Computed values

Compound, Symmetry, System, expt., Method, Incompressibility [GPa]
ZrNbC, R3m, -, -, PBEsol, 171
CaPb3, Pm-3m, -, -, PBEsol, 44
HfZr2TiN4, P4/mmm, -, -, r2SCAN, 272
HgZn2SSe2, I-4m2, -, -, PET-OMat-S (machine-learned potential), 54
NaGe2, P-3m1, -, -, PBEsol, 34
Mo2RhPt, P4mm, -, -, r2SCAN, 272
rock-salt lanthanum antimonide, -, -, bulk modulus 71.5 GPa, PBEsol, 58
antifluorite beryllium carbide, -, +0.8% biaxial strain in the (001) plane, -, PBEsol, 196
calcite LuBO3, R-3c, -, -, PBEsol, 155
RuCu, P-6m2, -, -, PBEsol, 243
matlockite PbFCl, -, -, -, PET-OMAD-S (machine-learned potential), 54
Ca2MgC3N6, C2/m, -, -, PET-OMAD-S (machine-learned potential), 79
Sr5Pb3, I4/mmm, -, -, PBE, 21
akimotoite (MgSiO3), R-3, at 3 GPa, "MgSiO3 (ilmenite, R-3) at ambient pressure: bulk modulus 212 GPa (Brillouin scattering)", PBEsol, 216
molybdenum diboride, P6_3/mmc, -, "MoB2 (R-3m): bulk modulus 314 GPa (powder, synchrotron XRD in diamond anvil cell to 24.1 GPa)", PET-OMAD-S (machine-learned potential), 272
ordered Sc0.5Al0.5N, P4/mmm, +1.2% uniaxial strain along [110], -, PBEsol, 221